Calculated properties

Task: estimate the r²SCAN result for hexagonal Hf2Zr3In3 (P6_3/mcm, No. 193) (spin polarisation off).
Answer: shear modulus of elasticity 49.8 GPa and E 129 GPa

Task: estimate the r²SCAN+U result for monoclinic Ba2SrY2Cu2PtO10 (C2/m, No. 12).
Answer: shear modulus of elasticity 54 GPa and E 140 GPa

Task: estimate the r²SCAN+U result for monoclinic Cs2Ni3F8 (C2/m, No. 12).
Answer: shear modulus of elasticity 15 GPa and E 40 GPa

Q: What does r²SCAN give for triclinic PtSi3P2 (P1, No. 1)?
A: The shear modulus of elasticity is 91 GPa and the E is 223 GPa.

Q: What does r²SCAN give for tetragonal Cu2GaAlSe4 (I-4, No. 82)?
A: The shear modulus of elasticity is 32 GPa and the E is 83 GPa.

Task: estimate the r²SCAN result for Cs3OI (P63/mmc).
Answer: shear modulus of elasticity 5.3 GPa and E 13.4 GPa

Task: estimate the r²SCAN result for L21 Pd2MnGe.
Answer: shear modulus of elasticity 23 GPa and E 66 GPa

Q: What does r²SCAN+U give for triclinic SnV3O8 (P1, No. 1)?
A: The shear modulus of elasticity is 99 GPa and the E is 257 GPa.

Task: estimate the r²SCAN result for Sc2AsO2 (I4/mmm).
Answer: shear modulus of elasticity 28 GPa and E 76 GPa

Task: estimate the r²SCAN result for cubic SrSnO3 (Pm-3m).
Answer: shear modulus of elasticity 102 GPa and E 254 GPa

Q: What does r²SCAN give for trigonal PbMg2F6 (P-31m, No. 162)?
A: The shear modulus of elasticity is 31 GPa and the E is 81 GPa.

Q: What does r²SCAN give for rhombohedral AgCrS2 (R3m, No. 160)?
A: The shear modulus of elasticity is 32 GPa and the E is 86 GPa.

Task: estimate the r²SCAN+rVV10 result for BiInTe (Pnma).
Answer: shear modulus of elasticity 15 GPa and E 37 GPa

Q: What does r²SCAN give for orthorhombic RhZn5 (Immm, No. 71)?
A: The shear modulus of elasticity is 59 GPa and the E is 155 GPa.

Q: What does r²SCAN give for TaPtSi (Pnma)?
A: The shear modulus of elasticity is 82 GPa and the E is 222 GPa.

Q: What does r²SCAN+U give for Mn2FeCr3O8 (R-3m)?
A: The shear modulus of elasticity is 65 GPa and the E is 173 GPa.

Measurements on ZrNi5 (F-43m) find a Young's modulus of 250.2 GPa (polycrystal, film, nanoindentation).
Task: estimate the r²SCAN result for AuBe5-type ZrNi5.
Answer: shear modulus of elasticity 98 GPa and E 252 GPa

Task: estimate the r²SCAN result for SrPd5 (P6/mmm).
Answer: shear modulus of elasticity 50 GPa and E 131 GPa

Task: estimate the r²SCAN result for tetragonal Fe4Al3Si (I4/mmm, No. 139).
Answer: shear modulus of elasticity 80 GPa and E 191 GPa

Task: estimate the r²SCAN result for monoclinic Sr2Pb3O8 (C2/m, No. 12).
Answer: shear modulus of elasticity 35 GPa and E 93 GPa

Q: What does r²SCAN give for BaGaSi5O2N7 (P1)?
A: The shear modulus of elasticity is 88 GPa and the E is 222 GPa.

Q: What does r²SCAN give for rhombohedral RbYO2 (R-3m, No. 166)?
A: The shear modulus of elasticity is 52 GPa and the E is 130 GPa.

Q: What does r²SCAN give for rhombohedral Al4C3 (R-3m, No. 166)?
A: The shear modulus of elasticity is 124 GPa and the E is 300 GPa.

Task: estimate the r²SCAN result for Cu3Mo2O9 (Pnma).
Answer: shear modulus of elasticity 29.5 GPa and E 75 GPa